EuZnIn12Se7S7 in P1 | r²SCAN+rVV10 (remark: the magnetic order is undecided) | largest atomic moment: 6.84 μB | magnetisation: 0.10 T | lead of parallel spins over the best other order: 0.0 meV per magnetic atom
NaF2 in Pnnm | r²SCAN+rVV10 | largest atomic moment: 0.48 μB | magnetisation: 0.30 T | lead of parallel spins over the best other order: 2 meV per magnetic atom
Ni2Pd3Te5Se5 in Pca21 | r²SCAN+rVV10 | largest atomic moment: 0.81 μB | magnetisation: 0.00 T | size of the spin polarisation at Fermi level: 0.00 % | lead of parallel spins over the best other order: -37 meV per magnetic atom
iron germanide in P6_3/mmc | r2SCAN meta-GGA | largest atomic moment: 2.33 μB | magnetisation: 0.00 T | size of the spin polarisation at Fermi level: 0.00 % | lead of parallel spins over the best other order: -27.3 meV per magnetic atom [lab value: FeGe (B35-type hexagonal kagome (CoSn type), P6/mmm): ordered moment 1.5 μB (single crystal, for Fe, neutron scattering); FeGe (P213): net moment 0.5 μB/atom (on a bulk sample)]
MnNiP in Pnma | r2SCAN meta-GGA | largest atomic moment: 3.44 μB | magnetisation: 0.00 T | size of the spin polarisation at Fermi level: 0.00 % | lead of parallel spins over the best other order: -63 meV per magnetic atom
ScIr6Cu in Fm-3m | r2SCAN meta-GGA (remark: the magnetic order is undecided) | largest atomic moment: 0.22 μB | magnetisation: 0.16 T | size of the spin polarisation at Fermi level: 40 % | lead of parallel spins over the best other order: 2.7 meV per magnetic atom
BiNi2Re2SbO14 in P3 | r²SCAN+U+rVV10 | largest atomic moment: 1.72 μB | magnetisation: 0.00 T | lead of parallel spins over the best other order: -2.1 meV per magnetic atom
MnFe4Si3 in Amm2 | r2SCAN meta-GGA (remark: the magnetic order is undecided) | largest atomic moment: 3.17 μB | magnetisation: 1.32 T | size of the spin polarisation at Fermi level: 54 % | lead of parallel spins over the best other order: 1 meV per magnetic atom [lab value: MnFe4Si3 (alloy, P63/mcm): saturation moment per atom 0.9523 μB (20 K, vibrating-sample magnetometry)]
Li6GaAl(O2)8 in C2/m | r2SCAN meta-GGA | largest atomic moment: 0.28 μB | magnetisation: 0.22 T | size of the spin polarisation at Fermi level: 100 % | lead of parallel spins over the best other order: 11 meV per magnetic atom
KSr2Nb3Os8Sn5 in P4/mmm | r2SCAN meta-GGA | largest atomic moment: 0.06 μB | magnetisation: 0.01 T | size of the spin polarisation at Fermi level: 63 %
Ni43Au14Al2 in P-3 | r2SCAN meta-GGA (remark: the magnetic order is undecided) | largest atomic moment: 0.87 μB | magnetisation: 0.46 T | size of the spin polarisation at Fermi level: 62 % | lead of parallel spins over the best other order: 0.0 meV per magnetic atom
Sr2Mn2O4Se in Pnma | r2SCAN meta-GGA | largest atomic moment: 3.10 μB | magnetisation: 0.00 T | lead of parallel spins over the best other order: -107 meV per magnetic atom
PdTi7Si16O46(O2) in P2 | r²SCANh (remark: the magnetic order is undecided) | largest atomic moment: 1.34 μB | magnetisation: 0.03 T
GdYBi22As8Te24 in P1 | r²SCAN+rVV10 (remark: the magnetic order is undecided) | largest atomic moment: 7.02 μB | magnetisation: 0.04 T | lead of parallel spins over the best other order: -1 meV per magnetic atom
Ba4Mn4MoO3(PO4)(P2O7)3 in P1 | r²SCAN+U | largest atomic moment: 4.21 μB | magnetisation: 0.00 T | lead of parallel spins over the best other order: -15.1 meV per magnetic atom
GdZr7O15F in P1 | r2SCAN meta-GGA (remark: the magnetic order is undecided) | largest atomic moment: 6.83 μB | magnetisation: 0.29 T | lead of parallel spins over the best other order: 0.0 meV per magnetic atom